Simulation summary

When orthorhombic HInO2 (Pmn21) ((001) in-plane biaxial strain of -1.2%) is calculated with r²SCAN+D4, the volume is 10 Å³ per atom. When unstrained HInO2 (Pmn21) is measured, the volume is 9.80 Å³/atom (diffraction).